trigonal Hf2Zr2S7Se [P3m1], uniaxial strain ∥ [0001]: +1% by HSE06+D3 => theoretical direct band gap 1.849 eV, hole effective mass mh* harmonically averaged over directions 0.325 m_0, strain energy per atom 0.060 meV/atom, stress along the uniaxial loading direction (positive for tension) 0.213 GPa
rhombohedral ordered In0.4Al0.6P [R3m] by B3LYP => theoretical direct band gap 2.782 eV
Ag2ZnSnS4 [I-42m] by DFT-LDA (remark: doubtful: the gap is so narrow that the bands may be crossed or inverted) => theoretical direct band gap 0.101 eV
monoclinic Ga2AlB2As5 [Cm], (010) plane strained biaxially by +1%, remaining dimensions unchanged by r2SCAN meta-GGA => theoretical direct band gap 0.793 eV
cubic KBaP [F-43m], biaxially strained by -1.2% in the (110) plane by DFT-LDA => theoretical direct band gap 1.828 eV
Na4Y2ScInS8 [C2/m], +2% biaxial strain in the (100) plane by r2SCAN meta-GGA => theoretical direct band gap 1.627 eV
monoclinic C4H9P7 [P2_1/m] by revPBE0 => theoretical direct band gap 3.045 eV
ordered Sb2S1.5Se1.5, 2D sheet, isotropic in-plane strain of +2% by DFT (PBEsol) => theoretical direct band gap 0.979 eV
B-Ta2O5 by GW (G₀W₀@r2SCAN) => theoretical direct band gap 4.901 eV; vs experimental value: Ta2O5 (Amm2): band gap 4.0 eV (powder, diffuse reflectance)
tetragonal LiZn2ScO4 [I-42m] by HSE06 hybrid DFT => theoretical direct band gap 4.558 eV
hexagonal Ba2SrI6 [P-62m] by r2SCAN+D3(BJ) => theoretical direct band gap 3.248 eV
monoclinic HfGeN2O [Cc] by DFT-LDA => theoretical direct band gap 3.358 eV
monoclinic Y4Hf3Zr3O18 [Cm] by HSE06 hybrid DFT => theoretical direct band gap 4.518 eV, hole effective mass mh* harmonically averaged over directions 1.310 m_0
triclinic C16H12N8O2 [P-1] by rVV10 => theoretical direct band gap 1.977 eV
monoclinic TiGa2F8 [C2/m] by HSE12s => theoretical direct band gap 3.496 eV
1T-PtS2 [P-3m1], strained +3.38% in shear between [1-100] and [0001] by HSE06+D3 => theoretical direct band gap 1.630 eV, strain energy per atom 1.368 meV/atom, σ_shear 0.685 GPa
tetragonal Ge2OF2 [P4_2/nmc] by r2SCAN meta-GGA (remark: doubtful: it relaxed to a cell whose proportions differ from the given one's by over 8%) => theoretical direct band gap 3.037 eV
Ga2TaSbO8 [Cmmm], at 12 GPa by r2SCAN0 => theoretical direct band gap 4.939 eV
SrCaHf2O6 [I-42m] by r2SCAN meta-GGA => theoretical direct band gap 4.806 eV
monoclinic Al4B2N4AsP [Cm] by HSE06 hybrid DFT => theoretical direct band gap 1.917 eV, hole effective mass mh* harmonically averaged over directions 0.403 m_0
monoclinic Sb2Ga2SSe5 [Cm], uniaxial strain ∥ [001]: +1.5% by SCAN+rVV10 => theoretical direct band gap 0.827 eV
tetragonal Pb3ZrTi2O9 [P4/mmm], external pressure of 1.5 GPa by HSE06 hybrid DFT => theoretical direct band gap 2.758 eV
orthorhombic AlBN2 [Pmm2], external pressure of 8 GPa by r2SCAN+rVV10 => theoretical direct band gap 3.421 eV
orthorhombic ordered Ga0.5In0.5As [Pmc2_1] by HSE12s => theoretical direct band gap 0.829 eV; vs experimental value: Ga0.5In0.5As (alloy, F-43m): band gap 0.72 eV (polycrystal, 300 K, direct, n = 5e16 to 2.5e18 cm-3, photoconductivity)
monoclinic CaCdAs [C2/m], using the CaZnAs cell parameters by SCAN => theoretical direct band gap 1.338 eV
cubic LiNbRhIn [F-43m] by HSE06 hybrid DFT => theoretical direct band gap 1.456 eV, Hill shear modulus 74.15 GPa, isotropic Young's modulus in the Voigt–Reuss–Hill (VRH) scheme 191.9 GPa, elastic stiffness c11 224.3 GPa, elastic stiffness c12 120.7 GPa, elastic stiffness c44 94.26 GPa
monoclinic As2SSe2 [C2/m], external pressure of 2 GPa by MN12-SX => theoretical direct band gap 1.348 eV, median optical excitation energy 3.440 eV
rhombohedral Mg2LaTaO6 [R-3], uniaxial strain ∥ [11-20]: +3% by HSE06 hybrid DFT => theoretical direct band gap 5.717 eV, strain energy per atom 7.846 meV/atom, stress along the uniaxial loading direction (positive for tension) 6.778 GPa
orthorhombic GeCl2F3I [Cmce] by HSE06+D3 (remark: doubtful: it relaxed to a cell whose proportions differ from the given one's by over 8%) => theoretical direct band gap 3.571 eV, hole effective mass mh* harmonically averaged over directions 1.634 m_0
orthorhombic tridymite (SiO2) [C222_1] by MS-B86bl => theoretical direct band gap 6.269 eV; vs experimental value: SiO2 (P42/mnm): optical gap 8.75 eV (single crystal, 290 K, optical absorption threshold)
tetragonal Li5HCl4 [I4/mmm], ε = +2% along [110], all other strain components zero by HSE06 hybrid DFT => theoretical direct band gap 5.825 eV, strain energy per atom 0.892 meV/atom, stress along the uniaxial loading direction (positive for tension) 1.014 GPa
Al2Br3I3 [P-6], at 3 GPa by r2SCAN+rVV10 => theoretical direct band gap 2.804 eV